Calculated properties

## 2H graphite (C), 2D slab, N = 3 layers
rev-vdW-DF2 results
remark: doubtful
work function φ: 4.45 eV
experiment: C (graphene, P63/mmc): work function 4.6 eV (monolayer)

## Ge$_{3}$Si$_{2}$C (Cm, No. 8), gallium on the germanium site (GaGe) (next to 1 C), on 1 of 18 sublattice sites
DFT (PBE) results
remark: doubtful: it includes the strain energy of another functional's geometry
substitution energy: -0.31 eV

## Fe$_{2}$PtNi$_{3}$ intermetallic (P4/mmm, No. 123), (110) facet, film thickness 5.4 Å
WC results
work function φ: 4.63 eV

## Ca2Au2Pb (P4/mbm), (100) surface, 4.0 Å film
revPBE results
calculated band gap: 0.00 eV

## (100)-oriented PVO$_{4}$ surface (I$\bar{4}$, No. 82), film thickness 10.5 Å
DFT (PBE) results
surface energy per unit area: 0.63 J/m^2

## niobium bismuth chloride (NbBiCl) (P3m1, No. 156), 2D slab, 1L nanosheet
DFT (r2SCAN) results
electronic DOS in a window of about ±0.2 eV centered on the Fermi energy: 0.506 states/eV per atom

## HfWO4 (P4/mmm), neutral W vacancy, 24-atom cell
DFT (PBEsol) results
remark: doubtful
electronic DOS in a window of about ±0.4 eV centered on the Fermi energy: 0.306 states/eV per atom

## (001)-oriented Al$_{2}$SiO$_{5}$ surface (Cmcm, No. 63), film thickness 9.1 Å
DFT (PBE) results
conduction band minimum below the vacuum level: 2.70 eV

## alpha-Li$_{3}$N, neutral lithium self-interstitial (Li$_{i}$), Li-rich limit, 32-atom supercell
DFT (PBEsol) results
formation enthalpy: 0.87 eV

## B2 TiRu (Pm-3m), (110) surface, 10.8 Å film
DFT (LDA) results
remark: doubtful: it includes the strain energy of another functional's geometry
surface energy per unit area: 3.03 J/m^2

## Ag8OF3 (P-3m1)
SevenNet-l3i5 (machine-learned potential) results
Voigt–Reuss–Hill shear modulus: 18.71 GPa
E$_{VRH}$: 52.25 GPa
elastic stiffness c11: 95.19 GPa
elastic stiffness c12: 63.09 GPa
elastic stiffness c13: 76.10 GPa
elastic stiffness c33: 184.2 GPa

## barium lead sulfide (BaPbS$_{2}$) (R$\bar{3}$m, No. 166), (11$\bar{2}$0) facet, film thickness 6.5 Å
DFT (PBE) results
conduction band minimum below the vacuum level: 2.93 eV

## tungsten tantalum telluride (WTaTe$_{4}$) (P$\bar{6}$m2, No. 187)
rev-vdW-DF2 results
lattice parameter a: 3.605 Å
length of lattice vector c: 13.96 Å

## magnesium cadmium sulfide (MgCdS$_{2}$) (P3m1, No. 156)
HSE06@PBE results
calculated E$_{g}$ (direct): 2.910 eV

## Rb2SnO2 (P212121), neutral O vacancy (4-fold site), 40-atom cell, from the pure elements
DFT (PBE) results
formation enthalpy: 3.76 eV

## zinc cadmium sulfide (ZnCdS$_{2}$) (P$\bar{4}$m2, No. 115)
DFT (PBEsol) results
atomic volume: 21.8 Å³/atom